DFT results

L12 Cu₃Au
functional: revPBE+D3
cell volume per atom: 12.6 A^3/atom
experiment: volume = 13.08 Å³/atom (diffraction)

marcasite-type RuP₂, geometry optimized with r2SCAN
functional: QSGW
calculated direct band gap: 1.59 eV

Cr₂GaC [P6₃/mmc, hexagonal]
functional: BEEF-vdW
orientation-averaged shear modulus G: 111 GPa
E (polycrystalline average): 269 GPa
polycrystalline Poisson's ratio ν: 0.210
elastic stiffness constant C11: 293 GPa
elastic stiffness constant C12: 67.8 GPa
elastic stiffness constant C13: 93.9 GPa

crocoite (PbCrO₄), geometry optimized with r2SCAN
functional: PBE0
calculated electronic band gap: 3.56 eV
experiment: band gap = 2.3 eV

Rb5Li6B11O22 [C2]
functional: r2SCAN meta-GGA
calculated electronic band gap: 4.99 eV

tetragonal SrMoO₄
functional: DFT (PBE)
E_form: -2.58 eV per atom
experiment: formation enthalpy = -1561.1 kJ/mol (298 K)

matlockite-type BiOBr
functional: r2SCANh
a-axis lattice constant: 3.914 angstrom
lattice constant c: 8.533 angstrom
experiment: a = 3.923, c = 8.105 Å (tetragonal)

isoferroplatinum (FePt₃)
functional: HSE06, corrected for spin-orbit coupling
E_form: -0.42 eV per atom
experiment: formation enthalpy = -82.6 kJ/mol, or -0.214 eV per atom (give or take 0.024)

monoclinic BiMnO₃ [C2/c, monoclinic]
functional: r2SCAN+U
calculated electronic band gap: 0.31 eV
experiment: band gap = 0.9 eV (monoclinic distorted perovskite, powder, soft X-ray emission and absorption)

β-PbF₂
functional: revPBE
longitudinal acoustic velocity (vL): 3.46 km s⁻¹
shear sound velocity: 1.70 km s⁻¹
Debye temperature: 214 K
experiment: longitudinal speed of sound = 3.431 km/s (fluorite, single crystal, 300 K, Hill average of single-crystal constants, ultrasonic pulse), transverse speed of sound = 1.717 km/s (fluorite, 300 K, Hill average of single-crystal elastic constants, ultrasonic pulse), Debye temperature = 218 K (β)

CoB [Pnma, orthorhombic]
functional: HSE06 hybrid DFT
calculated electronic band gap: 0.08 eV
experiment: band gap = 0 eV (a metal, no gap)

chalcopyrite AgInS2 [I-42d]
functional: r2SCAN0
calculated electronic band gap: 2.48 eV
experiment: band gap = 1.9 eV (chalcopyrite)

CsCeCdSe₃ [Cmcm, orthorhombic]
functional: SCAN
cell volume per atom: 33.7 A^3/atom
experiment: volume = 32.91 Å³/atom (153 K, diffraction)

θ-CuAl2 [I4/mcm]
functional: PBE0
cell volume per atom: 14.7 A^3/atom
experiment: volume = 14.96 Å³/atom (diffraction)

CsGdZnTe₃ [Cmcm, orthorhombic], r2SCAN+rVV10 optimized structure
functional: HSE06 hybrid DFT
calculated electronic band gap: 2.13 eV
experiment: band gap = 2.13 eV (single crystal, single-crystal optical absorption)

Heusler Rh₂MnSn
functional: r2SCAN+rVV10
E_form: -0.62 eV per atom